At the HSE06 level, Li2ThGeSe2S2 in P2/m shows a volume of 22.3 Å³ per atom.

At the PBEsol level, KVBr6 in C2/m shows a volume of 31.4 Å³ per atom.

According to SG4, RuWO4 in I41md has a volume of 10.8 Å³ per atom.

At the rev-vdW-DF2 level, boron monoselenide in R-3m (+2% (0001) biaxial strain) (remark: doubtful: two programs disagree under rev-vdW-DF2) shows a volume of 16.9 Å³ per atom.

At the r²SCAN+rVV10 level, SnZr3STe7 in P3m1 (-2.4% biaxial strain in the (0001) plane) shows a volume of 29.5 Å³ per atom.

At the r2SCAN level, SbSO3F in P21/m shows a volume of 16.2 Å³ per atom.

At the r²SCAN+D3(BJ) level, 1T-HfSe2 in P-3m1 (+0.8% uniaxial strain along [1-100]) shows a volume of 25.4 Å³ per atom.

At the HISS level, Be2CuAlTe4 in I-42m (under 3 GPa pressure) shows a volume of 23.7 Å³ per atom.

According to PBEsol, NaRa2O6Br in Fm-3m (-1% (001) biaxial strain) has a volume of 14.2 Å³ per atom.

At the HSE06 level, GaScIn2N4 in Cmmm shows a volume of 11.5 Å³ per atom.

According to BEEF-vdW, Ba2SrCa3As6 in R32 has a volume of 31.5 Å³ per atom.

At the PBEsol level, YScIn2N4 in P4mm (+1% biaxial strain in the (001) plane) shows a volume of 12.9 Å³ per atom.

According to PBEsol, Y6WO12 in R-3 has a volume of 13.3 Å³ per atom. When it is measured, the volume is 13.45 Å³/atom (diffraction).

According to r2SCAN, PtAl4Ga in P4/mmm has a volume of 17.6 Å³ per atom.

According to HSE06, dolomite-type BaB2TiO6 in R-3 has a volume of 12.1 Å³ per atom. In experiments on it, the volume is 11.92 Å³/atom (diffraction).

At the r2SCAN level, Ti3NbGa2N2 in P3m1 shows a volume of 13.2 Å³ per atom.

At the PBEsol level, VMo2 in Cmcm shows a volume of 14.5 Å³ per atom.

According to PBEsol+U, EuMg2Au in Cmcm has a volume of 24.5 Å³ per atom.

At the MACE-MPA-0 (machine-learned potential) level, Co2PdSn4 in R-3m (+1.5% (0001) biaxial strain) shows a volume of 19.7 Å³ per atom.

At the LAK level, gamma-silicon nitride (+1.6% uniaxial strain parallel to [001]) shows a volume of 8.3 Å³ per atom. As measured, unstrained Si3N4 (P63/m) has a volume of 10.42 Å³/atom (diffraction).

According to HSE12, InNbO3 in R3m has a volume of 13.6 Å³ per atom.

At the r2SCAN level, K2CoF2Br2 in C2/m shows a volume of 22.6 Å³ per atom.

At the rVV10 level, WNbS2Se2 in Cm shows a volume of 20.6 Å³ per atom.

According to r2SCAN, Sr3MgO4 in Cmmm has a volume of 15.3 Å³ per atom.

According to r²SCAN+SOC, TiAuZnAl in Pmmm has a volume of 15.5 Å³ per atom.

According to HSE06, ordered In0.25Ga0.75As0.5Sb0.5 in Amm2 (under 6 GPa pressure) has a volume of 25.1 Å³ per atom.

At the HSE06 level, ordered Sr0.5Ca0.5Cu in Fm-3m shows a volume of 25.9 Å³ per atom.

According to PET-OMat-S (machine-learned potential), Y2ZnAl in Fm-3m has a volume of 23.2 Å³ per atom.

According to r2SCAN, Ag3ScIn2Se6 in C2/m has a volume of 27.4 Å³ per atom.

According to HSE06, W4AuSnC2 in P-6m2 has a volume of 14.2 Å³ per atom.

According to r2SCAN, Co2Pt2NiAl in P4mm has a volume of 12.7 Å³ per atom.

According to PBEsol, LiCuZnSnS2Se2 in P1 has a volume of 21.6 Å³ per atom.